Simulation summary

At the PET-OMat-S (machine-learned potential) level, HgZn5S4Se2 (space group P3m1) shows a single-crystal elastic constant C44 of 24.55 GPa, a ν_VRH of 0.302, a longitudinal wave velocity of the polycrystalline aggregate of 4.385 km/s, a polycrystalline shear wave velocity of 2.337 km/s and a Debye temperature from elastic constants of 275.8 K.
When HKSe (R-3m) is measured, the formation enthalpy is -35.9 kcal/mol (298 K). At the rev-vdW-DF2 level, tetragonal HKSe (space group I4mm) shows an enthalpy of formation of -0.66 eV/atom.
At the DFT-LDA level, hexagonal CuGaMn (space group P6_3/mmc) (remark: doubtful: it includes the strain energy of another functional's geometry) shows an enthalpy of formation of 0.01 eV/atom.
At the HSE level, tetragonal Al3Ru4W (space group I4/mmm) (uniaxial strain ε = -1.5% along [100]) shows an average DOS within approximately ±0.2 eV of the Fermi level of 0.201 states/eV per atom and an applied uniaxial stress (σ > 0 for tension) of -5.846 GPa.
At the PBEsol+DMFT level, cubic AuHfNi4 (space group F-43m) shows a largest lasting magnetic moment of any d shell in the paramagnetic regime of 0.104 Bohr magnetons, a highest instantaneous on-site magnetic moment of the d electrons of 1.014 Bohr magnetons and a quasi-particle mass in units of the bare band mass of 1.555.
According to r²SCAN, hawleyite (CdS) (+2.4% strain along the [111] axis, no transverse cell relaxation) has an average nearest-neighbor distance ⟨dNN⟩ of 2.564 Å, a shortest S–neighbor distance in the first coordination shell of 2.564 Å and a distance from S to its farthest first-shell neighbor of 2.573 Å.
At the PET-OMat-S (machine-learned potential) level, orthorhombic Ca2Ni2Ru (space group Immm) shows a lowest ω_opt(Γ) (< 0 if imaginary) of 127.0 cm⁻¹.
According to r²SCAN, monoclinic F2KMg2NaO10Si4 (space group C2/m) (uniaxial strain ε = -3% along [100]) has a lowest ω_opt(Γ) (< 0 if imaginary) of 78.89 cm⁻¹, a direction-averaged optical dielectric constant of 2.371 and a directionally averaged long-wavelength refractive index of 1.540.
At the GGA-PBEsol level, rhombohedral Al4GaP4Sb (space group R3m) shows a single-crystal elastic constant C33 of 153.3 GPa, a single-crystal elastic constant C44 of 34.74 GPa, a ν_VRH of 0.280, a Vickers hardness (empirical model) of 5.931 GPa, a longitudinal wave velocity of the polycrystalline aggregate of 6.329 km/s and a polycrystalline shear wave velocity of 3.501 km/s.
At the DFT-LDA level, trigonal As2BaLaPd2 (space group P-3m1) shows a volume per atom of 23.0 Å3/atom.
At the AM05 level, rhombohedral CsI6LaNa2 (space group R3) shows a calculated direct band gap of 3.049 eV.
As measured, unstrained Se2W (P63/mmc) has a volume of 20.26 Å³/atom (diffraction). According to DFT-LDA, 2H-Se2W (uniaxial strain ε = -1% along [0001]) has a volume per atom of 19.3 Å3/atom.
According to PET-OMAD-S (machine-learned potential), trigonal S3Se3Sn4Zn2 (space group P3m1) (lattice fixed to that of Hg4Zn2S3Se3) has a lowest ω_opt(Γ) (< 0 if imaginary) of -50.60 cm⁻¹.
At the GGA-PBEsol level, monoclinic Au2Se2SiTe2Zn (space group C2) shows a lowest ω_opt(Γ) (< 0 if imaginary) of 34.64 cm⁻¹, a direction-averaged optical dielectric constant of 12.23 and a directionally averaged long-wavelength refractive index of 3.498.
At the GGA-PBEsol level, ZrGe5N8 (space group R-3m) shows an incompressibility of 210 GPa.
According to GGA-PBEsol, hexagonal AgMgSb (space group P6_3mc) has an incompressibility of 66 GPa.